bcc molybdenum, shear strain of +1.5% between the [110] and [001] directions
functional: PBEsol
resistivity at 300 K: 5 μΩ cm
experimental value: unstrained Mo (Im-3m): resistivity 5.3 μΩ cm (295 K)

O1-lithium titanium disulfide, (112̄0)-plane biaxial strain: +0.8%
functional: PBEsol
resistivity at 300 K: 81 μΩ cm

AlB2-type TaB2 [P6/mmm], -2% biaxial strain in the (11-20) plane
functional: PBEsol
resistivity at 300 K: 8 μΩ cm
experimental value: unstrained TaB2 (AlB2 type, P6/mmm): resistivity 33 μΩ cm

B2 W₀.₅Mo₀.₅
functional: r2SCAN
resistivity at 300 K: 6 μΩ cm

fluorite-type platinum dialuminide, lattice parameters set to PtGa₂ values
functional: r2SCAN
resistivity at 300 K: 7 μΩ cm

L12 Ni3Ge [Pm-3m], +0.8% uniaxial strain along [111]
functional: PBEsol
remark: doubtful
resistivity at 300 K: 37 μΩ cm

AlB2-type scandium diboride, (101̄0)-plane biaxial strain: +1.6%
functional: PBEsol
resistivity at 300 K: 9 μΩ cm
experimental value: unstrained ScB2 (P6/mmm): resistivity 55 μΩ cm (293 K, approximate, read from a figure)

L11 CuPt [R3̄m], P = 20 GPa
functional: PBEsol
resistivity at 300 K: 2 μΩ cm

bcc tantalum metal, (001)-plane biaxial strain: +1%
functional: PBEsol
remark: doubtful
resistivity at 300 K: 13 μΩ cm
experimental value: unstrained Ta (Im-3m): resistivity 13.4 μΩ cm (293 K)

Al [Fm-3m], +1% biaxial strain in the (110) plane
functional: r2SCAN
remark: doubtful: the k-mesh, or the interpolation on it, may be too coarse
resistivity at 300 K: 2 μΩ cm
experimental value: unstrained Al (fcc, Fm-3m): resistivity 2.66 μΩ cm (300 K, eddy current conductivity)

Al₂Ni [P3̄m1]
functional: PBEsol
resistivity at 300 K: 7 μΩ cm

AgAl4 [I4/mmm]
functional: PBEsol
resistivity at 300 K: 5 μΩ cm

AuGa2 [Fm-3m]
functional: PBEsol
resistivity at 300 K: 10 μΩ cm
experimental value: resistivity 13 μΩ cm (295 K, quoted from Jan et al.)

Li [Im-3m], -1.6% biaxial strain in the (001) plane
functional: PBEsol
resistivity at 300 K: 11 μΩ cm
experimental value: unstrained Li (bcc, Im-3m): resistivity 8.55 μΩ cm (273 K)

CaF2-type cobalt disilicide
functional: PBEsol
resistivity at 300 K: 9 μΩ cm
experimental value: resistivity 15 μΩ cm (fluorite, 298 K, approximate)

face-centered cubic elemental silver, shear strain of +4.5% between the [110] and [001] directions
functional: r2SCAN
resistivity at 300 K: 2 μΩ cm
experimental value: unstrained Ag (Fm-3m): resistivity 1.6 μΩ cm (bulk)

V [Im-3m], +1% uniaxial strain along [001]
functional: r2SCAN
remark: doubtful
resistivity at 300 K: 30 μΩ cm
experimental value: unstrained V (bcc, Im-3m): resistivity 20 μΩ cm (300 K)

C₂HfTa [P4/nmm], superlattice, 2/2 stacking
functional: PBEsol
resistivity at 300 K: 24 μΩ cm

cubic Laves phase HfZn₂, (001)-plane biaxial strain: -0.8%
functional: PBEsol
resistivity at 300 K: 69 μΩ cm

AgAl₂Ti [P6̄m2]
functional: r2SCAN
resistivity at 300 K: 24 μΩ cm

ordered MoAs₀.₅P₀.₅ [P6̄m2], lattice parameters set to Ta₂AsP values
functional: r2SCAN
resistivity at 300 K: 19 μΩ cm

C₂Hf₂NNb [P3m1]
functional: PBEsol
resistivity at 300 K: 41 μΩ cm

NNbZr [P3m1], lattice parameters set to ZrWN values
functional: r2SCAN
resistivity at 300 K: 23 μΩ cm

SiTaZr [Ima2]
functional: r2SCAN
resistivity at 300 K: 27 μΩ cm